With HSE06@PBE, we obtain for a sheet of HfZrN2I2 a computed lowest direct bandgap of 3.056 eV.
With GGA-PBE, we obtain for Fe3Co2Mn (space group Cmmm) a cell volume per atom of 11.5 A^3/atom.
Calculations on In2GeSiO7 (space group Cm) (+0.8% biaxial strain in the (100) plane) with GGA-PBEsol yield a strain energy Es of 0.761 meV atom⁻¹ and an average in-plane stress (tensile positive) of 1.434 GPa.
In experiments on ZnSnAs2 (I-42d), the volume is 25.04 Å³/atom (diffraction). With PET-OMat-S (machine-learned potential), we obtain for ZnSnAs2 (space group R3m) a cell volume per atom of 26.4 A^3/atom.
Calculations on ScLuTa2O8 (space group P2) with MACE-MPA-0 (machine-learned potential) yield a cell volume per atom of 12.3 A^3/atom.
Calculations on ZrMg (space group P4/mmm) (on the lattice of PdMg) with WC (remark: without LO-TO splitting) yield a highest Γ-point phonon frequency of 405 cm⁻¹.
Calculations on NbV3O8 (space group Cm) with PBE+U yield a ΔEf of -2.64 eV/atom.
With GGA-PBEsol, we obtain for Li2Ca4ZnCd (space group R-3m) (+1.5% biaxial strain in the (0001) plane) a density of states within about 0.2 eV of the Fermi energy of 0.976 states/eV per atom, a strain energy Es of 1.740 meV atom⁻¹ and an average in-plane stress (tensile positive) of 0.754 GPa.
With LDA (VWN), we obtain for MoNi (space group P-6m2) a density of states within about 0.2 eV of the Fermi energy of 0.963 states/eV per atom and a mean Fermi velocity ⟨vF⟩ of 4.454 10⁵ m/s.
Calculations on TlReS4 (space group I41/amd) with revTPSS yield a cell volume per atom of 30.2 A^3/atom.
With DFT-LDA, we obtain for Mo3Co (space group Pm-3n) a density of states within about 0.2 eV of the Fermi energy of 1.341 states/eV per atom, a DOS spin polarization near EF of -16.45 % and a highest spin moment of any atom of 0.572 μB.
Calculations on matlockite (PbFCl) with r2SCAN meta-GGA (remark: without LO-TO splitting) yield a highest Γ-point phonon frequency of 295 cm⁻¹.
Calculations on Ge3Si5 (space group P3m1) (+2.25% shear strain between [1-100] and [0001]) with PBE0 yield a computed lowest direct bandgap of 2.003 eV.
Calculations on Ba3Ti2SnO9 (space group P4/mmm) (+1.6% biaxial strain in the (100) plane) with SevenNet-l3i5 (machine-learned potential) yield a cell volume per atom of 13.9 A^3/atom.
With rev-vdW-DF2, we obtain for MoW3Te8 (space group Imm2) (-2.25% uniaxial strain along [001], other dimensions held) (remark: doubtful) an electron effective mass m* of 0.42 mₑ.
Calculations on hexagonal nickel monoselenide (space group P63/mmc) (at 3 GPa) with PET-OMat-S (machine-learned potential) yield a lowest Γ-point phonon frequency excluding acoustic modes (imaginary reported as negative) of 108.9 cm⁻¹.